At the HSE06@PBE level, Al₃InO₆ (R3) shows a computed widest gap near the Fermi level of 5.456 eV and a computed gap between filled and empty levels of 5.456 eV.
At the DFT-LDA level, a (100) slab of CoB (cobalt monoboride) (Pnma) (10.2 Å thick layer) shows a work function of 4.32 eV.
At the DFT (PBEsol) level, the point defect H_O in quartz (silica) (P3₁21) (1 out of 18) shows a net spin moment of the cell of 1 μB.
At the DFT (PBE) level, diamond-cubic germanium shows a volume of 23.9 Å³ per atom. Experiment gives it a volume of 22.64 Å³/atom (298 K, diffraction).
According to DFT (PBE), ZnMgO₂ (112̄0) (R3̄m) (7.6 Å thick layer) has a surface energy of 1.76 J/m².
At the r2SCAN meta-GGA level, TiW7 (P2/m) shows a density of states within about 0.4 eV of the Fermi level of 0.460 states/eV per atom.
At the DFT (PBEsol) level, the point defect Fe_Mo (site 1 of 3) in Mo₂S₃Se (P6̄m2) (1 out of 12) shows a computed gap between filled and empty levels of 0.000 eV.
At the PET-OMat-S (machine-learned potential) level, the point defect Ge_As (site 4 of 5) in Al₇P₂As₅ (R3m) (1 out of 15) shows a substitution energy of 1.79 eV.
At the DFT (PBE) level, Zn substituting for Al (site 1 of 2) in B3Al2P5 (Cm) (1 in 6) shows a computed gap between filled and empty levels of 0.000 eV.
According to PBE+D3, InBPSb (112̄0) (P3m1) (5.9 Å thick layer) has an electron affinity of 4.43 eV.
According to DFT (PBE), InGdN₂ (112̄0) (R3̄m) (3.5 Å thick layer) has an electron affinity of 3.39 eV.
According to DFT-LDA, GeSiO₄ (100) (Pmn2₁) (8.3 Å thick layer) has an ionization potential of 7.10 eV.
At the DFT (PBEsol) level, a 2D sheet of NbSe₂ (niobium diselenide) shows a computed gap between filled and empty levels of 0.000 eV.
According to DFT (PBE), As substituting for Te in a sheet of TiPtSe3Te (1 in 6) (remark: doubtful) has a work function of 4.51 eV.
At the DFT (PBE) level, ZrSiN2O (Cc) shows a mean distance from Zr to its 4 nearest neighbours of 2.084 Å.
At the r2SCAN meta-GGA level, the point defect Cu_Cd in chalcopyrite cadmium silicon arsenide (1 out of 8) shows a substitution energy of 1.05 eV.
At the DFT (PBEsol) level, the (110) surface of Na3Cu2F5 (I4/mmm) (7.1 Å film) shows an electron affinity of 2.68 eV.
At the DFT (PBE) level, InScO₃ (R3c) shows a formation energy of -2.52 eV per atom.
According to MACE-MPA-0 (machine-learned potential), ScAlIn2O6 (R3) has an energy of mixing from ScIn3O6 and ScAl3O6 in the R3 structure of 25.75 meV/atom.
According to rigid-ion Morse (force field), AlSc₃O₆ (R3) has a bulk modulus of 220 GPa.
According to DFT (PBEsol), the (11-20) surface of Ni2Ge (P63/mmc) (6.0 Å film) has a surface energy of 1.61 J/m².
According to r2SCAN meta-GGA, B2Al2P3As (Amm2) has a volume of 16.4 Å³ per atom.
At the DFT (PBEsol) level, Pd2Au3 (C2/m) shows a lattice constant a of 9.379 Å, a lattice constant b of 2.863 Å, a lattice constant c of 6.945 Å, a density of 16.51 g/cm³, a mean distance to the nearest neighbour of 2.799 Å and a β of the conventional cell of 119.9 °.
At the AM05 level, GeZrO₄ (P4/nbm) (remark: doubtful) shows a hole mass (harmonic mean over directions) of 2.152 m_e.